TiS in P63mc; r2SCAN meta-GGA (remark: doubtful); density of states within about 0.2 eV of the Fermi energy 0.537 states/eV per atom
Sn2GeC in Pm; DFT (PBE); density of states within about 0.4 eV of the Fermi energy 0.345 states/eV per atom
Li2InSn in Fm-3m, at 2 GPa; PET-OMat-S (machine-learned potential); VRH shear modulus G 22.21 GPa; VRH Young's modulus 56.65 GPa; C11 59.46 GPa; C12 33.26 GPa; C44 31.64 GPa; ν_VRH 0.275
TiSiN2O in Cc, at a pressure of 4 GPa; DFT (PBEsol) (remark: doubtful); me* 3.22 mₑ
Ge3Br2I4 in P-3m1, +2% biaxial strain in the (0001) plane; rev-vdW-DF2; energy relative to the unstrained structure 3.592 meV per atom; half-trace of the in-plane stress tensor (compression negative) 0.856 GPa
L12 Ni3Co; r2SCAN meta-GGA; net magnetization 1.04 μB/atom; vs observed: Ni3Co (alloy, Fm-3m): saturation moment per atom 0.9625 μB (magnetic induction)
Cd2SSe in C2/m, +1.5% isotropic strain within the (100) plane; WC; energy relative to the unstrained structure 3.052 meV per atom; half-trace of the in-plane stress tensor (compression negative) 1.597 GPa
ReVS4 in P-6m2, under biaxial strain of +3% in the (0001) plane, other dimensions fixed; DFT (PBE); density of states within about 0.2 eV of the Fermi energy 0.910 states/eV per atom
Pb3CaBa2O9 in P-3m1; r2SCAN meta-GGA; volume per atom 15.5 Å^3/atom
R-Nb2O5 in C2/m, +2% biaxial strain in the (001) plane, other dimensions held; HSE06@PBE (remark: doubtful: the result may owe much to the strain of another method's geometry); calculated energy band gap 4.27 eV; vs observed: unstrained Nb2O5 (amorphous): band gap 3.4 eV
zinc metasilicate in Cm; r2SCAN meta-GGA; unit-cell parameter a 12.63 Å; b lattice parameter 2.777 Å; c-axis length 6.024 Å; D_calc 4.591 g/cc; mean distance to the closest neighbouring atom 1.736 Å; conventional-cell β 104.3 °; vs observed: ZnSiO3 (ilmenite, R-3): density 5.253 g/cm³ (X-ray density, powder X-ray diffraction)
NiFe5Te6 in P-3m1; DFT-LDA (remark: doubtful: it relaxed to a cell whose proportions differ from the given one's by over 8%); density of states within about 0.4 eV of the Fermi energy 1.048 states/eV per atom; spin polarisation in the vicinity of the Fermi level -2.52 %; largest local magnetic moment (spin contribution) 0.135 Bohr magnetons
SrLi4Se2Br2 in P4/mmm, +1.5% [110] uniaxial strain, lateral dimensions fixed; DFT (PBE); calculated Eg (direct) 2.704 eV
SnGe in R3m, under biaxial strain of +1.5% in the (0001) plane, other dimensions fixed; PET-MAD-S 1.6 (machine-learned potential); energy relative to the unstrained structure 4.558 meV per atom; half-trace of the in-plane stress tensor (compression negative) 1.616 GPa
titanium orthosilicate in Pmma; DFT (PBE) (remark: doubtful); me* 1.38 mₑ
SnSiGe2 in P-4m2; DFT (PBE); volume per atom 25.7 Å^3/atom